Calculated properties

| Compound | Symmetry | Case | Method | Calculated min. direct gap [eV] | expt. |
|---|---|---|---|---|---|
| AlB$_5$N$_6$ | P3m1 | ε_[1$\bar{1}$00] = +1%, uniaxial | HSE06@PBE | 6.176 | - |
| rocksalt BaS | - | - | PBE0 | 4.007 | smallest direct gap 3.94 eV (NaCl structure, 2 K, at X) |
| Ba2ZrHfO6 | P4/mmm | on the lattice of Ba2ZrTiO6 | DFT-PBEsol | 3.477 | - |
| CrMo3O12 | Pm | - | vdW-DF2 | 1.347 | - |
| wurtzite ZnS | P63mc | started as wurtzite | HSEsol | 3.296 | band gap 3.91 eV (2H, 2 K, gap at Gamma) |
| Al2PAs | P3m1 | +2% biaxial strain in the (0001) plane | DFT-PBE | 1.563 | - |
| α-quartz SiO$_2$ | - | at p = 4.5 GPa | GW (G0W0 from PBE) | 9.511 | SiO2 (P42/mnm) at ambient pressure: optical gap 8.75 eV (single crystal, 290 K, optical absorption threshold) |
| ScGe$_2$SbTe$_5$ | P3m1 | - | rev-vdW-DF2 | 0.417 | - |
| InGaAlN3 | P3m1 | +1.5% biaxial strain in the (0001) plane | GW (G0W0 from PBE) | 1.694 | - |
| wurtzite BN | - | (10$\bar{1}$0)-plane biaxial strain: +1.6%, cell clamped out of plane | HSE06@PBE | 9.797 | BN (hexagonal (h-BN), P63/mmc): smallest direct gap 6.4 eV (film, 300 K, photocurrent spectroscopy) |
| Al$_4$GaN$_5$ | R$\bar{3}$m | - | LAK | 5.210 | - |
| YGaN$_2$ | I4$_1$/amd | fixed YScN$_2$ cell | DFT (LDA) | 1.196 | - |
| Ga$_3$P$_2$As | P3m1 | fixed In$_3$P$_2$As cell | HSE06+D3(BJ) | 0.335 | - |
| BaFCl | P4/nmm | - | HSE06@PBE | 6.814 | - |
| Mg$_2$SnGeO$_6$ | R3 | ε_[11$\bar{2}$0] = +2%, uniaxial | HSE06@PBE | 4.627 | - |
| InBiS$_2$ | P3m1 | - | HSE06@PBE | 2.250 | - |